At the PBEsol level, rhombohedral LaFeO3 (space group R-3c) (+2.4% (0001) biaxial strain) shows a theoretical band gap of 0.00 eV.

According to mBEEF, W3VSi2C6 (space group P3m1) has a theoretical band gap of 0.00 eV.

At the PBE0 level, AlBNP (space group Pmc21) (+3% biaxial strain in the (100) plane) shows a theoretical band gap of 2.17 eV.

At the AM05 level, PdPtSi2 (space group Pmc21) (using the CoPtSi2 cell parameters) shows a theoretical band gap of 0.00 eV.

According to BEEF-vdW, ZrNb3S8 (space group P-3m1) has a theoretical band gap of 0.00 eV.

According to evGW0@r²SCAN, Cs2H2STe (space group Pm) has a theoretical band gap of 5.25 eV.

As measured, unstrained AgInTe2 (I-42d) has a band gap of 0.96 eV. At the evGW0@r²SCAN level, AgInTe2 (space group I-42d) (-1.6% biaxial strain in the (100) plane) shows a theoretical band gap of 0.92 eV.

At the LAK level, BeZn2 (space group I4/mmm) shows a theoretical band gap of 0.00 eV.